First-principles data

At the r²SCAN level, MgZn4O5 (space group I-4m2) shows a cell volume per atom of 11.8 Å^3/atom.

According to LDA, 6H-ZnS has a cell volume per atom of 18.5 Å^3/atom. In the lab, ZnS (8-layer polytype, P63mc) shows a volume of 19.71 Å³/atom (diffraction).

According to MACE-MPA-0 (machine-learned potential), alpha-GeTe (at 1.5 gigapascals) has a lowest optical phonon frequency at Γ (imaginary shown as negative) of 93.16 1/cm.

According to SevenNet-l3i5 (machine-learned potential), Hf4CrCN4 (space group R3m) has an enthalpy of formation of -1.32 eV per atom.

At the r²SCAN level, RuRhCo2 (space group P4/mmm) (remark: doubtful: it includes the strain energy of another functional's geometry) shows an enthalpy of formation of 0.19 eV per atom.

According to PBE+D3(BJ), ordered ZnS0.5Se0.5 (space group P-4m2) (-0.5% [100] uniaxial strain) has a computed band gap of 1.80 eV.

According to LDA, ordered Sc0.5Al0.5N (space group C2/m) ([010], [100] shear strain component = +4.5%) has a computed min. direct gap of 1.603 eV.

At the MACE-MPA-0 (machine-learned potential) level, Hf2W (space group Fmmm) shows a cell volume per atom of 19.8 Å^3/atom.